DFT results

cubic CoAu7 (space group Fm-3m) was studied in r2SCAN (remark: not the ground state), where its mean density of states in a window of roughly ±0.2 eV centred on EF equals 0.309 states/eV per atom, its spin polarisation near the Fermi level equals -4.93 % and its maximum local spin moment equals 2.112 μB.
Within LDA, orthorhombic CoPd (space group Pmma) (+1.5% (001) biaxial strain) is found to have a mean density of states in a window of roughly ±0.2 eV centred on EF of 1.161 states/eV per atom, an avg. Fermi velocity vF of 2.570 10⁵ m/s, a spin polarisation near the Fermi level of -76.76 %, a maximum local spin moment of 1.839 μB, a strain energy per atom of 6.959 meV/atom and a direction-averaged in-plane stress σip (positive for tension) of 5.538 GPa. As measured, unstrained CoPd (alloy, Fm-3m) has an ordered moment of 2 μB (for Co, neutron diffuse scattering).
Within PBEsol, tetragonal PtPd2Tl (space group P4/mmm) is found to have a mean density of states in a window of roughly ±0.2 eV centred on EF of 0.892 states/eV per atom, an avg. Fermi velocity vF of 3.314 10⁵ m/s, a G_VRH of 44.13 GPa, a polycrystalline Young's modulus (Hill) of 122.4 GPa, a stiffness matrix element C11 of 215.9 GPa and a stiffness matrix element C12 of 159.0 GPa.
rhombohedral Fe3CoSi4 (space group R3) (+2.4% (0001) biaxial strain) was studied in PBEsol, where its mean density of states in a window of roughly ±0.2 eV centred on EF equals 0.758 states/eV per atom, its spin polarisation near the Fermi level equals -17.74 %, its maximum local spin moment equals 0.843 μB, its strain energy per atom equals 15.98 meV/atom and its direction-averaged in-plane stress σip (positive for tension) equals 9.574 GPa.